HSE06 predicts that monoclinic MnNiS2 in Cm has a theoretical electronic band gap of 2.35 eV. G0W0 from r2SCAN predicts that α-quartz-type BPO4 has a smallest vertical quasi-particle gap at the G₀W₀ level with an r²SCAN reference of 11.21 eV and an Eg,dir − Eg (G0W0 on r2SCAN) of 0.14 eV. vdW-DF-cx gives trigonal BiCaKI6 in P312 a density ρ of 4.19 g/cm^3. r2SCAN+U gives monoclinic TcNiLi2O4 in P2/c a density ρ of 5.28 g/cm^3. r2SCAN+U gives triclinic Ni3Li2O6 in P-1 a volume of 9.1 Å³ per atom. r2SCAN gives cubic ordered Cs0.75Li0.25F in I-43m a volume of 22.6 Å³ per atom. PBE predicts that cubic CaRbH3 in Pm-3m has a volume of 18.7 Å³ per atom. As measured, it has a volume of 18.80 Å³/atom (diffraction). r2SCAN gives monoclinic Y2RbSbS5 in P21/c a net magnetic moment μ of 0.00 Bohr magnetons per atom. r2SCAN predicts that TaNb5Si4 in P4/m has a density ρ of 7.96 g/cm^3, a signed distance to the hull of all other phases (positive above) of 19 meV atom⁻¹, a cohesive energy of 6.58 eV atom⁻¹ and a density of states at the Fermi level of 0.62 per eV per atom. r2SCAN+D4 gives triclinic S2O3Cl4 in P-1 a theoretical minimum direct band gap of 2.97 eV. a learned potential, which relaxed it where DFT didn't gives orthorhombic OsLi3O4 in Fdd2 a MLIP equilibrium volume V0 of 8.51 Å³ per atom, an E_form (relaxed and evaluated with an ML potential) of -1.720 eV atom⁻¹ and an energy above hull after MLIP-only relaxation of 63 meV atom⁻¹. r2SCANh gives rhombohedral CrBiO3 in R3c a r²SCANh bandgap Eg of 3.31 eV. Experimentally, CrBiO3 (monoclinic distorted perovskite, C2/c) has a band gap of 1.4 eV (powder, soft X-ray emission and absorption).